compound	symmetry	case	method	remark	result	observed
rutile tin(IV) oxide	-	-0.8% biaxial strain in the (001) plane	HSE06@PBE	-	computed energy gap 2.78 eV	unstrained SnO2 (P42/mnm): band gap 3.59 eV
tetragonal InBP$_2$	P$\bar{4}$m2	-	GGA-PBE	-	volume 18.1 Å3/atom	-
BN	P63/mmc	-	PBE0@PBE	-	computed minimum direct band gap 7.193 eV	BN (hexagonal (h-BN), P63/mmc): smallest direct gap 6.4 eV (film, 300 K, photocurrent spectroscopy)
hexagonal AuLaGe	P6$_3$mc	+0.75% biaxial strain in the (0001) plane	DFT-LDA	doubtful	density of electronic states g(E) within roughly 0.2 eV on either side of the Fermi level 0.128 states/eV per atom	-
tetragonal Rh$_2$LaB$_2$C	I4/mmm	-	GGA-PBEsol	-	300 K lattice-scattering resistivity in the basal plane 15.01 μΩ-cm; e-ph resistivity at room temperature (I ∥ c) 23.18 μΩ-cm; electron-phonon coupling constant λ 0.386; electronic mean free path ℓ at room temperature 8.858 nm	-
cubic InTi$_3$Ge	Pm$\bar{3}$m	-	PET-OMAD-S (machine-learned potential)	-	E$_{form}$ 0.11 eV per atom	-
tetragonal Cu$_2$CaSi$_2$	I4/mmm	-	PBE+SOC	-	density of electronic states g(E) within roughly 0.2 eV on either side of the Fermi level 0.305 states/eV per atom	-
tetragonal B$_3$N$_2$P	I$\bar{4}$m2	+2% biaxial strain in the (100) plane	GGA-PBEsol	-	computed minimum direct band gap 1.326 eV	-